Formula, Space group, System, Method, Remark, ω_max(Γ) [1/cm], observed
In2Ga3P3As2, "Cm, No. 8", -, DFT-PBE, without LO-TO splitting, 349, -
HgSiO3, "R32, No. 155", -, SevenNet-l3i5 (machine-learned potential), without LO-TO splitting, 775, -
spinel sodium molybdate, -, -, DFT-PBEsol, without LO-TO splitting, 896, "highest zone-centre phonon = 888 cm⁻¹ (cubic spinel, powder, 300 K, Raman spectroscopy)"
CuAl3, "C2/m, No. 12", +2.4% uniaxial strain along [100], RPBE, without LO-TO splitting, 352, -